First-principles data

Task: estimate the PBEsol result for barium manganese fluoride (BaMnF4) in Cmc2_1.
Answer: mean atomic volume 15.6 Å3/atom
In experiments on it, the volume is 15.93 Å³/atom (245 K, diffraction).

Q: What does PBEsol give for scheelite-type lead tungstate in I4_1/a?
A: The E_f is -1.94 eV atom⁻¹.
When it is measured, the formation enthalpy is -1122 kJ/mol (298 K).

Q: What does vdW-DF2 give for α-cesium chloride in Pm-3m?
A: The calculated VBM–CBM gap is 4.84 eV.
As measured, it has a band gap of 8.3 eV.

Task: estimate the PBE0 result for wurtzite indium nitride in P6_3mc.
Answer: rigidity modulus μ of the isotropic aggregate 61.9 GPa, isotropic Young's modulus 163 GPa, Poisson's ratio of a randomly oriented polycrystal 0.313, C11 236 GPa, C12 112 GPa and C13 93.0 GPa
Experimentally, it has a C12 of 104 GPa (wurtzite, 300 K). Experimentally, InN (P63mc) has a C11 of 225 GPa (film, grazing-incidence inelastic x-ray scattering) and a C13 of 108 GPa (film, grazing-incidence inelastic x-ray scattering).

Task: estimate the r²SCAN+rVV10 result for delta-TiH2 in Fm-3m.
Answer: net magnetization 0.07 μB per atom

Task: estimate the PBE0 result for orthorhombic heptachromium tricarbide.
Answer: calculated VBM–CBM gap 0.00 eV
In experiments on Cr7C3 (hexagonal, P63mc), the band gap is 0 eV (metallic, no gap).

Q: What does revPBE give for bcc iron?
A: The rigidity modulus μ of the isotropic aggregate is 76.6 GPa, the isotropic Young's modulus is 201 GPa, the Poisson's ratio of a randomly oriented polycrystal is 0.314, the C11 is 260 GPa, the C12 is 140 GPa and the C13 is 140 GPa.
When it is measured, the shear modulus is 82.2 GPa (averaged from the elastic constants by Kröner's method, at room temperature, by resonant ultrasound spectroscopy, on a single crystal), the Young's modulus is 210 GPa (welded), the Poisson's ratio is 0.29 (α, bcc), the C11 is 237 GPa (α, bcc, single crystal, 298 K) and the C12 is 141 GPa (α, single crystal).

Q: What does HSEsol give for BaMn2Sb2 in I4/mmm?
A: The spin magnetic moment μS on the manganese atom is 4.35 μB.
Experiment gives it an ordered moment of 3.83 μB (for Mn, at 6 K, by neutron diffraction, on a single crystal).

Task: estimate the optB88-vdW result for tungsten tetraboride (WB4) in P6_3/mmc.
Answer: E_f -0.21 eV atom⁻¹

Task: estimate the r2SCAN result for alpha-niobium dioxide in I4_1/a.
Answer: crystal cohesive energy 6.83 eV atom⁻¹
Experimentally, it has a cohesive energy of 6.9272 eV per atom (tetragonal, 0 K).

Task: estimate the HSE06 result for alpha-CoI2 in P-3m1.
Answer: mean atomic volume 35.3 Å3/atom

Q: What does r2SCAN give for CoSn-type PbRh?
A: The E_f is -0.13 eV atom⁻¹.
In experiments on it, the formation enthalpy is -33 kJ/mol (high-temperature direct synthesis calorimetry).

Task: estimate the PBE+U result for chromium diantimonide (CrSb2) in Pnnm.
Answer: calculated VBM–CBM gap 0.00 eV
In experiments on it, the band gap is 0.1 eV (single crystal, activated resistivity).

Task: estimate the BLYP result for cubic barium zirconate.
Answer: lattice parameter a 4.270 angstrom
When it is measured, a = 4.193 Å (cubic perovskite).

Task: estimate the LC-ωPBE result for antifluorite magnesium germanide in Fm-3m (structure relaxed at the r²SCAN level).
Answer: calculated minimum direct band gap 5.79 eV
In experiments on it, the smallest direct gap is 1.64 eV (antifluorite, E0 transition at k = 0, tentative assignment, electroreflectance).

Task: estimate the BLYP result for YbVO4 in I41/amd (remark: the same as without the splitting, since it is a metal in BLYP).
Answer: ω_max(Γ) with LO-TO splitting 846 1/cm

Q: What does r²SCAN0 give for pyrite-type ruthenium disulfide in Pa-3?
A: The E_f is -0.92 eV atom⁻¹.
Experiment gives RuS2 (Pa-3) a formation enthalpy of -48.1 kcal/mol (298 K).

Q: What does HSE06, corrected for spin-orbit coupling give for Os2Si3 in Pbcn?
A: The calculated VBM–CBM gap is 1.40 eV.
Experimentally, it has a band gap of 2.3 eV (Ru2Si3 type, orthorhombic, 300 K, direct).

Q: What does PBEsol give for B33 NiZr in Cmcm?
A: The mean atomic volume is 16.2 Å3/atom.
Experimentally, NiZr (Cmcm) has a volume of 16.65 Å³/atom (diffraction).

Q: What does revPBE+D3 give for L12 trinickel aluminide?
A: The E_f is -0.47 eV atom⁻¹.
When it is measured, the formation enthalpy is -150.8 kJ/mol, or -0.3907 eV/atom (298 K).

Task: estimate the MS2 result for CsCl-type LuPd in Pm-3m.
Answer: mean atomic volume 19.7 Å3/atom
In the lab, LuPd (Pm-3m) shows a volume of 19.91 Å³/atom (diffraction).

Q: What does LAK give for Se5Th2 in Pbcn?
A: The E_f is -1.70 eV atom⁻¹.

Task: estimate the rVV10 result for Cu6Sn5 in C2/c.
Answer: rigidity modulus μ of the isotropic aggregate 31.9 GPa, isotropic Young's modulus 83.9 GPa, Poisson's ratio of a randomly oriented polycrystal 0.315, C11 127 GPa, C12 54.0 GPa and C13 51.2 GPa
Measurements on it find a shear modulus of 32.68 GPa (293 K, from Young's modulus and Poisson's ratio measured in compression), a Young's modulus of 112.3 GPa (η, monoclinic) and a Poisson's ratio of 0.31 (ultrasonic pulse-echo).

Q: What does r²SCAN with independent particles and HSE06's gap, where absorption reaches 1 per μm give for cesium iodate (CsIO3) in R3m (structure relaxed at the r²SCAN level)?
A: The calculated Eg^opt is 4.31 eV.
Experiment gives CsIO3 (R3m) a band gap of 4.2 eV (powder).

Q: What does BEEF-vdW give for C14 Mn2Nb (remark: in its own antiferromagnetic order)?
A: The net magnetization is 0.00 μB per atom.

Task: estimate the vdW-DF3-opt2 result for celestine (strontium sulfate) in Pnma.
Answer: mean atomic volume 12.8 Å3/atom
In the lab, SrSO4 (Pnma) shows a volume of 12.83 Å³/atom (diffraction).

Task: estimate the vdW-DF-cx result for face-centered cubic rhodium.
Answer: mean atomic volume 13.6 Å3/atom
In the lab, Rh (Fm-3m) shows a volume of 13.75 Å³/atom (diffraction).

Q: What does vdW-DF3-opt2 give for 2H-molybdenum diselenide?
A: The mean atomic volume is 20.3 Å3/atom.

Q: What does revPBE give for rocksalt strontium selenide?
A: The C33 is 82.9 GPa, the C44 is 21.0 GPa and the C66 is 21.0 GPa.

Task: estimate the PBE result for eulytine (bismuth orthosilicate).
Answer: rigidity modulus μ of the isotropic aggregate 48.5 GPa, isotropic Young's modulus 112 GPa, Poisson's ratio of a randomly oriented polycrystal 0.152, C11 121 GPa, C12 19.7 GPa and C13 19.7 GPa

Task: estimate the rev-vdW-DF2 result for NaCl-type cesium fluoride.
Answer: rigidity modulus μ of the isotropic aggregate 10.8 GPa, isotropic Young's modulus 28.4 GPa, Poisson's ratio of a randomly oriented polycrystal 0.315, C11 51.8 GPa, C12 12.4 GPa and C13 12.4 GPa
In the lab, CsF (Fm-3m) shows a shear modulus of 9.61 GPa (NaCl structure, polycrystal, 298 K, Voigt-Reuss-Hill average of single-crystal constants, from single-crystal elastic constants), a Young's modulus of 25.41 GPa (NaCl structure, polycrystal, 298 K, Voigt-Reuss-Hill average of single-crystal constants, from single-crystal elastic constants), a Poisson's ratio of 0.323 (NaCl structure, polycrystal, 298 K, Voigt-Reuss-Hill average of single-crystal constants, from single-crystal elastic constants), a C11 of 44.06 GPa (NaCl structure) and a C12 of 13.8 GPa (NaCl structure).

Q: What does DD-RSH-CAM give for Ba3P4S16Tb2 in Pbcn (structure relaxed at the r²SCAN level) (remark: 4f levels left out)?
A: The calculated minimum direct band gap is 4.13 eV.